Ni3PdSi8 in Pm-3m by r2SCAN+rVV10 => calculated bandgap 0.00 eV
Ag2AlBS4 in I-4, +0.75% biaxial strain in the (001) plane by PBEsol0 => calculated bandgap 3.81 eV
BaSrGa4 in P6/mmm by GGA-PBEsol => calculated bandgap 0.00 eV
CaLa2InN in P4/mmm by HSE06 hybrid DFT => calculated bandgap 0.00 eV
ordered Cs1.5K0.5Mo0.5W0.5O4 in P3m1 by DD-RSH-CAM => calculated bandgap 8.93 eV
ordered ZnTe0.75Se0.25 in Amm2 by RS-DDH => calculated bandgap 1.86 eV
InBiSe in P2_1/m by r2SCAN+D3(BJ) => calculated bandgap 1.16 eV
anatase TiO2, uniaxially strained by +1.6% along [001] by GFN1-xTB (tight binding) => calculated bandgap 1.73 eV [lab value: unstrained TiO2 (I41/amd): band gap = 3.4 eV]